Computed values

| crystal | symmetry | case | theory | result | measured |
|---|---|---|---|---|---|
| aluminum antimonide (AlSb) | - | - | r2SCAN | Poisson's ratio (Hill average) 0.258; Vickers hardness (empirical estimate) 4.884 GPa; longitudinal speed of sound in a polycrystal 4.868 km/s; transverse speed of sound in a polycrystal 2.782 km/s; elastic Debye temperature 297.7 K | Poisson's ratio 0.268 (isotropic average of measured elastic constants), Knoop hardness 400 kgf/mm², longitudinal speed of sound 4.91 km/s, transverse speed of sound 2.84 km/s, Debye temperature 292 K |
| spinel V3O4 | - | on the lattice of Fe3O4 | optB86b-vdW | net magnetic moment 0.3 μB/atom | - |
| barium strontium hafnium oxide (BaSrHf2O6) | P4/mmm, no. 123 | - | PBE | volume 15 Å³/atom | - |
| B2 CoFe | Pm-3m, no. 221 | -3.6% biaxial strain in the (001) plane | PBE | volume 11 Å³/atom | unstrained CoFe (Pm-3m): volume 11.66 Å³/atom (diffraction) |